Simulation summary

When the ordered AlP0.5As0.5(11-20) surface (space group R3m) (3.9 Å thin film) is calculated with r²SCAN, the theoretical smallest direct gap is 2.540 eV.
When the ordered GaP0.4As0.6(100) surface (space group Imm2) (7.9 Å thin film) is calculated with rSCAN, the theoretical smallest direct gap is 1.375 eV. As measured, bulk GaP0.4As0.6 (alloy, F-43m) has a band gap of 1.91 eV (300 K).
When the ZnCdMgTe3(10-10) surface (space group P6_3mc) (7.7 Å thin film) is calculated with GGA-PBEsol, the theoretical smallest direct gap is 1.654 eV.
We ran GGA-PBE on orthorhombic MgGeN2 (space group Pna21) and found that its theoretical smallest direct gap is 2.809 eV. Experimentally, MgGeN2 (Pna21) has a band gap of 4.28 eV (film, optical transmittance).
When the ordered AlP0.4As0.6(100) surface (space group I-4m2) (7.9 Å thin film) is calculated with WC, the theoretical smallest direct gap is 1.571 eV.
We ran GGA-PBE on the Al2NP(11-20) surface (space group P3m1) (7.0 Å thin film) and found that its theoretical smallest direct gap is 1.531 eV.
We ran HSE06@PBE on a nanosheet of α-GeSe (space group Pnma) (1L nanosheet) and found that its theoretical smallest direct gap is 1.618 eV. In experiments on GeSe (Pnma), the smallest direct gap is 1.52 eV (nanostructure, 4 layers, diffuse reflectance).
When the (010) surface of InAlN2 (space group Pmc21) (17.3 Å film) is calculated with HSE06@PBE, the theoretical smallest direct gap is 2.278 eV. When Al0.5In0.5N (alloy, wurtzite, P63mc) is measured, the optical gap is 2.56 eV (film, sputtered on sapphire, degenerate n-type 10^20-10^21 cm-3, Burstein-Moss shifted).
We ran DFT-LDA on SnAlN2Br (space group I-4m2) and found that its theoretical smallest direct gap is 0.323 eV.
When chalcopyrite AlCuTe2 is calculated with revPBE+D3(BJ), the theoretical smallest direct gap is 1.097 eV. Experimentally, it has a band gap of 2.06 eV (approximate).
We ran DFT-LDA on the (010) surface of Be3ZnSTeSe2 (space group Cm) (15.2 Å film) and found that its theoretical smallest direct gap is 1.689 eV.
When the monoclinic HfO2(010) surface (5.2 Å thin film) is calculated with HSE06@PBE, the theoretical smallest direct gap is 3.430 eV. Experimentally, bulk HfO2 (monoclinic, P21/c) has a smallest direct gap of 5.61 eV (powder, 300 K, diffuse reflectance).
When the (100) surface of LiAg3Cl4 (space group C2/m) (19.1 Å film) is calculated with LDA (VWN), the theoretical smallest direct gap is 1.358 eV.
When Ca2BaSb2 (space group P-3m1) is calculated with HSE06@PBE, the theoretical smallest direct gap is 2.143 eV.
We ran HSE06@PBE on the ZnHgCd3Te5(010) surface (space group Cm) (4.5 Å thin film) and found that its theoretical smallest direct gap is 2.569 eV.
When a nanosheet of GaInSSe (space group P6_3mc) (1L nanosheet) is calculated with RPBE+D3, the theoretical smallest direct gap is 1.499 eV.
When CaZn2As2 (space group P-3m1) is calculated with HSE06@PBE, the theoretical smallest direct gap is 1.070 eV.
We ran PBE0 on the (11-20) surface of InScZnO4 (space group R3m) (8.5 Å film) and found that its theoretical smallest direct gap is 4.187 eV.
We ran r²SCAN on the rhombohedral AlLaO3(11-20) surface (space group R-3c) (10.7 Å thin film) and found that its theoretical smallest direct gap is 4.276 eV. Experiment gives bulk AlLaO3 (perovskite, R-3c) a band gap of 5.6 eV.
When the Pb3Se2Te(110) surface (space group I4/mmm) (9.3 Å thin film) is calculated with PBE0@PBE, the theoretical smallest direct gap is 1.663 eV.
We ran DFT-LDA on the GeSi5(100) surface (space group Imm2) (H-capped slab of thickness 7.8 Å) and found that its theoretical smallest direct gap is 1.085 eV.
We ran HSE06@PBE on the Hg2MgTe3(100) surface (space group I-4m2) (4.6 Å thin film) and found that its theoretical smallest direct gap is 2.167 eV.
When the gamma-TeO2(010) surface (10.2 Å thin film) is calculated with HSE03, the theoretical smallest direct gap is 3.889 eV. Experimentally, bulk TeO2 (alpha-TeO2 (paratellurite), P41212) has a smallest direct gap of 3.79 eV (powder, diffuse reflectance spectroscopy).
We ran HSE06@PBE on the InCsSe3(100) surface (space group P2_1/c) (8.0 Å thin film) and found that its theoretical smallest direct gap is 2.754 eV.
We ran r²SCAN+D3(BJ) on a nanosheet of TiPBr (space group P3m1) (1L nanosheet) and found that its theoretical smallest direct gap is 1.610 eV.
We ran PBEsol+D3 on the rutile SnO2(001) surface (space group P4_2/mnm) (8.0 Å thin film) and found that its theoretical smallest direct gap is 0.356 eV. Experimentally, bulk SnO2 (P42/mnm) has a band gap of 3.5 eV (approximate).
When a sheet of BP (space group P-6m2) (1 layer) is calculated with rev-vdW-DF2, the theoretical smallest direct gap is 0.926 eV. Experiment gives BP (F-43m) a smallest direct gap of 4.25 eV (film, photo- and electroreflectance).
We ran DFT-LDA on the B1 KCl(110) surface (6.6 Å thin film) and found that its theoretical smallest direct gap is 4.434 eV. In the lab, bulk KCl (rocksalt, Fm-3m) shows a band gap of 8.4 eV.
When the ZnCd2MgS4(11-20) surface (space group P3m1) (6.0 Å thin film) is calculated with revPBE+D3(BJ), the theoretical smallest direct gap is 2.516 eV.
We ran PBE0@PBE on the NaPF6(001) surface (space group Fm-3m) (3.9 Å thin film) and found that its theoretical smallest direct gap is 10.18 eV.
We ran HSE06@PBE on the (100) surface of ZrO2 (space group P42/nmc) (10.8 Å film) and found that its theoretical smallest direct gap is 5.399 eV. In the lab, ZrO2 (tetragonal, P42/nmc) shows a smallest direct gap of 5.87 eV (film, nanostructure, 5 nm layers in Al2O3 nanolaminate, Al2O3 absorption subtracted, optical transmission and reflection).
We ran HSE06@PBE on AlIn2P3 (space group Cc) and found that its theoretical smallest direct gap is 2.189 eV.